First-principles data

* TmAu3 (Pmmn): PBE0 E_form -0.74 eV atom⁻¹
* Cd12Ge17B8O58 (P-4): hybrid DFT (HSE06) computed energy band gap 3.85 eV [observed: Cd12Ge17B8O58 (phase not stated): band gap = 4.27 eV (powder)]
* chalcopyrite ZnSnAs2 (I-42d): r2SCANh volume per atom 25.1 Å3/atom [observed: volume = 25.04 Å³/atom (diffraction)]
* fluorite-type TbO2, explicit 4f valence electrons: DFT (LDA) volume per atom 11.7 Å3/atom [observed: volume = 11.85 Å³/atom (diffraction)]
* 3R-ZrCl2 (R3m), based on the r²SCAN-rVV10 crystal structure: RPA (remark: from hcp Zr) E_form -1.87 eV atom⁻¹ [observed: ZrCl2 (phase not stated): formation enthalpy = -502 kJ/mol (298.15 K)]
* D019 Mn3Ge: DFT (LDA) lattice constant a 5.020 Å, lattice parameter c 4.073 Å [observed: a = 5.347 Å (D0_19, composition Mn3.4Ge)]
* calcite-type FeCO3: rev-vdW-DF2 computed energy band gap 0.17 eV
* Tl2S (R3): rVV10 volume per atom 30.7 Å3/atom [observed: volume = 28.91 Å³/atom (diffraction)]
* L21 Ni2VGa: revTPSS volume per atom 11.7 Å3/atom [observed: volume = 12.23 Å³/atom (diffraction)]
* K2EuSiSe5 (P21/c): AM05 lattice constant a 11.660 Å, lattice parameter b 9.860 Å, lattice parameter c 8.825 Å, crystallographic angle β 90.31 deg
* scheelite-type BaMoO4 (I41/a): RPBE rigidity modulus μ of the isotropic aggregate 19.0 GPa, E_iso 50.1 GPa, ν_iso 0.317, stiffness matrix element C11 75.0 GPa, stiffness matrix element C12 35.7 GPa, stiffness matrix element C13 32.1 GPa
* orthorhombic InVO4: rev-vdW-DF2 bulk modulus K 80 GPa [observed: bulk modulus = 69 GPa (powder, synchrotron X-ray diffraction in a diamond-anvil cell)]
* Heusler LiPd2Ge: revPBE E_form -0.58 eV atom⁻¹
* rock-salt YS (Fm-3m): HSE06+D3 stiffness matrix element C33 285 GPa, stiffness matrix element C44 25.6 GPa, stiffness matrix element C66 25.6 GPa [observed: C44 = 30 GPa]
* pyrochlore La2Hf2O7: r2SCAN+rVV10 E_form -3.90 eV atom⁻¹
* A15 V3Si (Pm-3n): DFT (LDA) volume per atom 12.2 Å3/atom [observed: volume = 13.30 Å³/atom (diffraction)]
* spinel Co3S4: DFT (r2SCAN) lattice constant a 9.446 Å [observed: a = 9.42 Å (H1_1 (spinel type), diffraction)]
* rock-salt CaS (Fm-3m): rev-vdW-DF2 (remark: without LO-TO splitting) highest phonon wavenumber at q = 0 (without LO–TO splitting) 231 cm⁻¹ [observed: highest zone-centre phonon = 229 cm⁻¹ (single crystal, infrared reflection)]
* Mn3Ta2O8 (I41/a): PBE0 computed lowest direct bandgap 4.61 eV
* orthorhombic I (Cmce): DFT (LDA) (remark: of the electrons alone, at long wavelengths) refractive index 4.49, optical birefringence 4.23 [observed: refractive index = 3.34 (at 1800 nm)]
* monoclinic MgWO4: B3LYP volume per atom 11.2 Å3/atom [observed: volume = 10.98 Å³/atom (diffraction)]
* monoclinic GeP: r2SCAN-L E_form -0.03 eV atom⁻¹ [observed: formation enthalpy = -21 kJ/mol, or -0.11 eV/atom (298.15 K)]
* alpha-Sc: HSE06+D3 spin moment of scandium 0.46 μ_B
* rutile MgF2 (P42/mnm): LAK stiffness matrix element C33 214 GPa, stiffness matrix element C44 59.5 GPa, stiffness matrix element C66 107 GPa [observed: C33 = 199 GPa (tetragonal, single crystal, 298 K), C44 = 55.2 GPa (single crystal, 298 K, ultrasonic pulse), C66 = 95.5 GPa (tetragonal, single crystal, 298 K)]